DFT results

rhombohedral Ag5Sn [R32, No. 155], Ag-site Cu (next to 10 Ag and 2 Sn), site fraction 1/20; r²SCAN; lattice parameter along the a axis: 5.100 angstrom; unit-cell parameter c: 14.41 angstrom; average of the 12 shortest interatomic distances from the doping site: 2.899 angstrom; volumetric strain based on volume per atom: -1.229 %
hexagonal diamond Si; r²SCANh; theoretical widest gap in the density of states around EF: 1.047 eV; theoretical energy separation between the highest filled and lowest empty states: 1.047 eV; vs experiment: band gap 1.2 eV (4-layer polytype, optical transmission)
In2Te3 [Cm], S substituting for Te (3-fold site), 1 in 21; MS-PBEl; theoretical widest gap in the density of states around EF: 0.374 eV; theoretical energy separation between the highest filled and lowest empty states: 0.374 eV; vs experiment: undoped In2Te3 (F-43m): band gap 1.2 eV
monoclinic La2PtGa [P21/m, No. 11], (010) surface plane, thickness t = 13.0 Å; HSE; E_vac − EF: 3.09 eV